{"formula": "Mg3Sb2 (magnesium antimonide)", "sg": "P-3m1", "case": "-0.5% uniaxial strain along [11-20]", "xc": "r2SCAN meta-GGA", "lowest optical phonon at the zone centre (negative if imaginary) [cm⁻¹]": 77.23}
{"formula": "ordered Mg0.5Zn0.5Se", "sg": "R-3m", "xc": "GW (G0W0 from PBEsol)", "calculated band gap [eV]": 1.20}
{"formula": "rock salt tantalum monocarbide", "sg": "Fm-3m", "case": "+1.2% uniaxial strain along [001]", "experiment": "unstrained TaC (Fm-3m): plasma energy 7.9 eV (fit to optical phase data)", "xc": "r2SCAN meta-GGA", "density of states within about 0.2 eV of the Fermi level [states/eV per atom]": 0.305, "mean Fermi velocity [10⁵ m/s]": 9.920, "Drude plasma energy (mean over directions) [eV]": 8.379, "Drude plasma energy (in the basal plane) [eV]": 8.416, "Drude plasma energy (along c) [eV]": 8.305, "resistivity times mean free path, ρλ (mean over directions) [10⁻¹⁶ Ω m²]": 7.059}
{"formula": "TiS2 (titanium(IV) sulfide)", "sg": "I4_1/amd", "experiment": "TiS2 (C2/m): volume 39.12 Å³/atom (diffraction)", "xc": "r2SCAN meta-GGA", "volume [Å³ per atom]": 20.1}